compound; symmetry; case; lab value; functional; remark; result
SnGe2C2; Imm2; -; -; r²SCAN; -; volume 16 Å3/atom
AgGa2PSe2; I-4m2; under biaxial strain of +0.5% in the (001) plane; -; HSE06; -; "calculated Eg^dir 1.285 eV; energy difference ΔE with respect to the unstrained lattice 0.295 meV per atom; ⟨σ∥⟩ (tension positive) 0.439 GPa"
InBiSe2; R3m; R3m order with 40% unlike pairs; -; HLE16; -; calculated Eg 1.0 eV
CuAgP2N4; I-4; -; -; SOGGA; -; volume 10 Å3/atom
LuBiH2O2S2; Pm; -; -; LAK; -; conduction-band effective mass 0.61 m_0
CsMgIrCl6; P312; -; -; DD-r²SCANH; -; "strong optical absorption onset E_onset at 10 μm⁻¹ 5.789 eV; 589 nm reflectivity 6.835 %; real part of the complex refractive index at 589 nm 1.708; extinction coefficient κ (λ = 589 nm) 0.000; real part of the complex refractive index at 193 nm 1.868; extinction coefficient κ (λ = 193 nm) 0.005"
Ba2ScAl3O8; P3; -; -; HSE06; -; formation energy from the elements -3.2 eV/atom
HfNF; R-3m; -; -; sX-LDA; -; calculated Eg^dir 3.105 eV
Zn2HgSe3; P1; -; -; r²SCAN+rVV10; -; calculated Eg 0.6 eV
Cd2Al3GaTe8; C2; -; -; PET-MAD-S 1.6 (machine-learned potential); -; formation energy from the elements -0.6 eV/atom
Cl; Cmce; -; -; HSE06+D3; -; calculated Eg^dir 4.402 eV
Ca3SiO; Pm-3m; -; -; MACE-MPA-0 (machine-learned potential); -; formation energy from the elements -1.5 eV/atom
C10H6Br2CuI4N2; P-1; -; -; optB88-vdW; doubtful: the run may have ended in a false, metastable or unconverged electronic or spin state; net magnetic moment μ 0.0 μ_B/atom
Mn5S6; P-31c; -; -; HSE06; not the ground state; net magnetic moment μ 1.7 μ_B/atom
C6H2B2Cl2O4; P-1; at 6 GPa; C6H2B2Cl2O4 (P-1) at ambient pressure: volume 13.04 Å³/atom (100 K, diffraction); HSE06+D3; -; volume 10 Å3/atom
MgSnSi2O7; C2; -; -; mBJ; -; calculated Eg 5.6 eV
MoPt7; P-6m2; -; -; SevenNet-l3i5 (machine-learned potential); -; lowest zone-center optical phonon frequency (negative if imaginary) 65.09 1/cm
Pd3Ag2Sb; Cmmm; -; -; PET-OMat-S (machine-learned potential); without LO-TO splitting; highest Γ-point phonon frequency 169 1/cm
Ag5Al4; P-1; -0.75% axial strain in the [001] direction; -; v2-sregTM; -; average DOS within approximately ±0.2 eV of the Fermi level 0.208 states/eV per atom
Pb4SrTe5; R-3m; under biaxial strain of -1.6% in the (0001) plane; -; r²SCAN; -; conduction-band effective mass 0.20 m_0
MgRuPtIn; P4/mmm; -; -; SevenNet-0 (machine-learned potential); doubtful: it relaxed to a cell whose proportions differ from the given one's by over 8%; "C44 57.48 GPa; Poisson's ratio (Voigt–Reuss–Hill average) 0.388; longitudinal wave velocity of the polycrystalline aggregate 4.058 km/s; aggregate shear-wave velocity VS 1.737 km/s; elastic-constant Debye temperature TD 228.8 K"
RbAlBiH; P3m1; -; -; PBEsol; doubtful; "average ε∞ 11.32; directionally averaged long-wavelength refractive index 3.365"
CsCl-type TiRu; -; -0.75% axial strain in the [111] direction; -; HSE06; -; "average DOS within approximately ±0.2 eV of the Fermi level 0.152 states/eV per atom; Fermi velocity averaged over the Fermi surface 8.627 10⁵ m/s"
Pd3Al; Cmmm; -; -; RPA@PBEsol; doubtful: it includes the strain energy of another functional's geometry; formation energy from the elements -0.6 eV/atom